DFT results

At the PBEsol level, the (0001) face of geikielite (magnesium titanate) (4.6 Å thick film) shows an ionization energy of 5.00 eV. At the r2SCAN level, a neutral As-on-Al antisite defect (next to 4 As) in BAl3P2As2 [No. 156] (32-atom supercell) shows a mean outward shift of the defect site's first shell of neighbours of 0.119 Å and a largest shift of a host atom of 0.124 Å. At the PET-MAD-S 1.6 (machine-learned potential) level, cesium lead fluoride [No. 38] shows a volume of 22.3 Å³/atom. Experimentally, CsPbF3 (Pm-3m) has a volume of 21.77 Å³/atom (diffraction). At the rev-vdW-DF2 level, W3MoS5Te3 [Pm] shows an energy of formation of -0.63 eV/atom.